DFT results

ordered Sc0.25Al0.75N (space group Cm); r2SCAN, harmonic; lowest optical phonon at Γ (negative if imaginary) by r2SCAN: 202 cm⁻¹; highest phonon at Γ without the LO shift by r2SCAN: 751 cm⁻¹; lowest phonon among the waves that double the cell (negative if imaginary) by r2SCAN: 127 cm⁻¹; most imaginary phonon (negative, or 0 if there is none) by r2SCAN: 0 cm⁻¹; top of the phonon spectrum by r2SCAN: 869 cm⁻¹; mean phonon frequency by r2SCAN: 484 cm⁻¹
BaO3Zn2 (space group Cmc21); HSE06; volume: 15.0 Å³/atom
CaPt (space group Cmcm); r2SCAN; formation energy: -0.95 eV/atom
C2Hf3N (space group Immm); r2SCAN; ratio of the second-greatest to the greatest of the three principal plasma energies: 0.96; share of sunlight that a flat surface absorbs: 50 %; transmittance of daylight through a film 200 nm thick: 0.00 %; plasmonic quality −ε1/ε2 at 555 nm: 0.00; reflectance at 555 nm: 25 %; contrast of the reflectance between polarisations at 555 nm: 3 points
Li7O6Ta (space group R3); HSE06, of the electrons alone, at long wavelengths; birefringence: 0.037; refractive index: 1.767
CoPZr (space group Pnma); r2SCAN+rVV10; shear modulus: 127 GPa; Young's modulus: 317 GPa
ordered Ga0.5Al0.5N (space group Pmc21), (130) surface; r2SCAN; surface energy: 2.19 J/m2
Ba2OTe (space group P4/nmm); G0W0 with spin-orbit coupling; calculated band gap: 1.84 eV [lab value: optical gap = 2.93 eV (for light polarised perpendicular to c, at an unstated temperature, by optical absorption, on a thin flake of a single crystal)]
calcium metaborate(I), nonmagnetic calculation; HSE06; volume: 11.2 Å³/atom [lab value: CaB2O4 (Pbcn): volume = 10.98 Å³/atom (diffraction)]
aluminium arsenite (space group R-3); G0W0 from r2SCAN, with spin-orbit coupling where it matters, at 300 K; density-of-states mass of the holes by G0W0: 1.23 mₑ
Ba3SiO5 (space group I4/mcm); r2SCAN; electronic permittivity by r2SCAN: 3.58
Pt2Se3Tl (space group P-3m1); Boltzmann equation in r2SCAN; share of the lattice thermal conductivity that is tunnelling between modes in r2SCAN at 300 K: 4.44 %; ratio of the best direction's lattice thermal conductivity to the worst's at 300 K by the Boltzmann equation in r2SCAN: 9.54; lattice thermal conductivity in its worst direction at 300 K by the Boltzmann equation in r2SCAN: 0.41 W/(m K); mean width of the phonons, as a share of their frequency, in r2SCAN at 300 K: 1.3 %; mean lattice thermal conductivity at 300 K by the Boltzmann equation in r2SCAN: 2.76 W/(m K)
MgHgIn (space group P-62m); r2SCAN, with independent particles; film's extinction coefficient k at 365 nm: 3.72; film's refractive index n at 365 nm: 0.76
Ti3SnN2 (space group P63/mmc), (10-11) surface; r2SCAN; surface energy: 1.39 J/m2
α-elemental bismuth, (01-12) surface; r2SCAN+rVV10; surface energy: 0.42 J/m2 [lab value: Bi (phase not stated): mean surface energy = 0.55 J/m² (523 K)]
Hf3OZr (space group Cm), (110) surface; r2SCAN; surface energy: 2.10 J/m2
Er2Ru3Si5 (space group Ibam); PBEsol; phonon-limited resistivity at 300 K along the best direction: 127.70 μΩ cm; ratio of the highest to the lowest resistivity by direction: 3.08; phonon-limited resistivity at 77 K by Ziman's formula: 35.42 μΩ cm; rise of the phonon-limited resistivity with temperature at 300 K: 0.359 % per K; Drude lifetime of the electrons at 300 K: 11.3 fs; plasma energy in PBEsol: 1.51 eV
AlGeO3 (space group P-31m), gap: HSE06, wavelength: 193, thickness: 500; r2SCAN with independent particles and HSE06's gap, at long wavelengths; long-wave refractive index by independent particles: 1.78; long-wave birefringence by independent particles: 0.042
AuGaZr (space group P-6m2); r2SCAN; bulk modulus: 139 GPa
Al2GaMn (space group I4/mmm); r2SCAN; density: 5.07 g/cm³; energy above competing phases: 23 meV/atom; cohesive energy: 3.49 eV/atom; states at Fermi level: 0.33 per eV per atom
In3Te2 (space group R-3m); r2SCAN; bulk modulus: 17 GPa
NaGaS2 (space group I-42d); HSE06; volume: 23.2 Å³/atom
chalcopyrite cadmium silicon diarsenide (space group I-42d), temperature: 300; Boltzmann equation in the hybrid HSE06; mean lattice thermal conductivity at 300 K by the Boltzmann equation in HSE06: 8.44 W/(m K); lattice thermal conductivity in its worst direction at 300 K by the Boltzmann equation in HSE06: 7.83 W/(m K); ratio of the best direction's lattice thermal conductivity to the worst's at 300 K by the Boltzmann equation in HSE06: 1.12; mean width of the phonons, as a share of their frequency, at 300 K by the Boltzmann equation in HSE06: 0.93 %
HoPt4 (space group Cmmm), (151) surface; r2SCAN; surface energy: 1.65 J/m2